| Crystal | Space group | System | experimental value | Theory | Volume per atom [Å3/atom] |
|---|---|---|---|---|---|
| Y2SSe2 | Immm | - | - | DFT (PBEsol) | 27 |
| MnCoZn4 | P4/mmm, #123 | uniaxially strained by -2% along [100] | - | PET-OMat-S (machine-learned potential) | 13 |
| Cd3HgZn2Te6 | Cm, #8 | ε_biax = +2% in the (100) plane | - | DFT (r2SCAN) | 33 |
| Ga5BSb6 | Pmm2 | - | - | PET-OMAD-S+D3(BJ) (machine-learned potential) | 26 |
| CuAu-ordered GaAlN2 | P-4m2, #115 | - | - | MS2 | 11 |
| CO2 (carbon dioxide) | Pa-3, #205 | pressure: 6 GPa | CO2 (Pa-3) at ambient pressure: volume 14.82 Å³/atom (150 K, diffraction) | rVV10 | 11 |
| PbGe2Si2 | R3m, #160 | - | - | SevenNet-l3i5 (machine-learned potential) | 26 |
| Na2PdC2 | P-3m1, #164 | uniaxially strained by -1.2% along [0001] | - | DFT (PBEsol) | 18 |